[r2SCAN+rVV10] ReMoS4 [P-6m2], external pressure of 6 GPa: average volume per atom = 16.4 Å³ per atom
[rigid-ion Morse (force field)] K2NiF4-type Ca2GeO4: average volume per atom = 11.7 Å³ per atom [experiment: Ca2GeO4 (Pnma): volume = 14.46 Å³/atom (295 K, diffraction)]
[MACE-MPA-0 (machine-learned potential)] Nb3HfO8 [Immm], biaxially strained by +1.2% in the (010) plane: average volume per atom = 12.6 Å³ per atom
[non-SCC DFTB (tight binding)] SiO2 [P6_222], biaxially strained by -1% in the (0001) plane: average volume per atom = 12.9 Å³ per atom [experiment: unstrained SiO2 (P6222): volume = 13.23 Å³/atom (diffraction)]
[PBE] InAg2BiSb2 [R3m]: average volume per atom = 27.4 Å³ per atom
[MACE-MPA-0 (machine-learned potential)] AlCu2BC2 [P-6m2]: average volume per atom = 10.5 Å³ per atom
[PBE] ordered InP0.625Sb0.375 [Pm]: average volume per atom = 30.0 Å³ per atom
[PW91] rhombohedral TiBaO3, uniaxial [0001] strain of -4.5%: average volume per atom = 13.0 Å³ per atom [experiment: unstrained TiBaO3 (R3m): volume = 12.83 Å³/atom (diffraction)]